We ran DFT-LDA on ordered Sn0.5Ge0.5Te in P4mm, No. 99 (remark: doubtful: it relaxed to a cell whose proportions differ from the given one's by over 8%) and found that its atomic volume is 27 Å^3/atom.

When Al7P2As5 in R3m, No. 160 (+1% biaxial strain in the (0001) plane) is calculated with DFT-LDA, the directional harmonic mean hole mass ⟨1/mh*⟩⁻¹ is 0.248 m₀.

We ran MACE-MPA-0+D3(BJ) (machine-learned potential) on WMo2S6 in Cm (+1.5% uniaxial strain along [010]) and found that its strain energy per atom is 3.290 meV/atom and its uniaxial stress (tension positive) is 3.927 GPa.

When BP in P6_3/mmc, No. 194 is calculated with HSE06 hybrid DFT, the calculated Eg^dir is 0.531 eV. As measured, BP (F-43m) has a smallest direct gap of 4.25 eV (film, photo- and electroreflectance).

When stannite Cu2HgGeS4 (+0.75% biaxial strain in the (001) plane) is calculated with HSE03, the calculated Eg^dir is 0.837 eV. In the lab, unstrained Cu2HgGeS4 (high-temperature orthorhombic, Pmn21) shows a band gap of 1.6 eV.

When CaHfPd7Hg3 in Pm, No. 6 is calculated with MACE-MPA-0 (machine-learned potential), the atomic volume is 20 Å^3/atom.

We ran HSE06 hybrid DFT on ordered SnSiTe2.25S0.75 in P1, No. 1 and found that its calculated bandgap energy is 1.5 eV.

When NaCO2 in P21/c (+1% uniaxial strain along [010]) is calculated with PET-OMAD-S (machine-learned potential), the strain energy per atom is 0.273 meV/atom and the uniaxial stress (tension positive) is 0.758 GPa.